DFT results

monoclinic Ge2Bi2Te5 (No. 8) by DFT (PBE) → volume 33.8 Å³ per atom
orthorhombic Fe2CoNi (No. 47), -0.5% strain applied along the [010] axis by EAM (force field) → volume 11.4 Å³ per atom
monoclinic CoPd2NiGe4 (No. 6) by DFT-LDA → volume 14.0 Å³ per atom
orthorhombic SiC (No. 51) by GFN1-xTB (tight binding) (remark: doubtful: it relaxed to a cell whose proportions differ from the given one's by over 8%) → volume 11.6 Å³ per atom [measured: SiC (24-layer polytype, R3m): volume 10.37 Å³/atom (diffraction)]
rhombohedral In2Ga2AlP5 (No. 160) by GFN1-xTB (tight binding) → volume 23.6 Å³ per atom
BiAlO3 (R3m) by DFT-LDA → volume 10.6 Å³ per atom
VPt2Si3 (Pmc21) by PET-OMAD-S (machine-learned potential) → volume 14.1 Å³ per atom
trigonal Sn2GeTe3 (No. 164), +2.4% strain applied along the [1-100] axis by DFT (PBEsol) → volume 29.5 Å³ per atom
orthorhombic Fe2CoPtNi4 (No. 25) by EAM (force field) → volume 11.4 Å³ per atom
orthorhombic ZrTi2NbN4 (No. 65) by DFT (PBE) → volume 10.7 Å³ per atom
orthorhombic MnFePd3Ni3 (No. 47), at 3 GPa by DFT (PBEsol) → volume 12.4 Å³ per atom
tetragonal HfZrSn2O8 (No. 115) by MACE-MPA-0 (machine-learned potential) → volume 14.4 Å³ per atom
tetragonal Fe3Co3Ga2C (No. 99), at 3 GPa by DFT (PBE) → volume 11.0 Å³ per atom
CuAg7O4 (R-3m), +2% biaxial strain in the (10-10) plane by CHGNet 0.3.0 (machine-learned potential) → volume 18.0 Å³ per atom
ScGaN2 (R3m) by MACE-MPA-0 (machine-learned potential) → volume 13.2 Å³ per atom
MnFe2Pt2Ni7 (Pmmm), +2% uniaxial strain along [001] by DFT (PBE) → volume 12.2 Å³ per atom
rutile SnO2 (P42/mnm), -2.4% biaxial strain in the (110) plane by PET-MAD-S 1.6 (machine-learned potential) → volume 11.6 Å³ per atom [measured: unstrained SnO2 (P42/mnm): volume 11.92 Å³/atom (diffraction)]
rhombohedral InGaSSe (No. 160), -3% strain applied along the [11-20] axis by r²SCAN+D3(BJ) → volume 25.0 Å³ per atom
TiNbCo4 (Pmma), +1.6% biaxial strain in the (010) plane by DFT (PBEsol) → volume 12.2 Å³ per atom
hexagonal GeTiO4 (No. 186) by SevenNet-0 (machine-learned potential) → volume 23.1 Å³ per atom
tetragonal Pb3HfNb2O9 (No. 123) by DFT (PBE) → volume 13.9 Å³ per atom
TaMoC2 (Pmm2) by SevenNet-l3i5 (machine-learned potential) → volume 10.9 Å³ per atom
monoclinic Rb2Cs2Se3S3 (No. 8) by PET-MAD-S 1.6 (machine-learned potential) → volume 34.5 Å³ per atom
orthorhombic ordered W0.5Mo0.5O3 (No. 35), at 9 GPa by DFT (PBE) → volume 13.6 Å³ per atom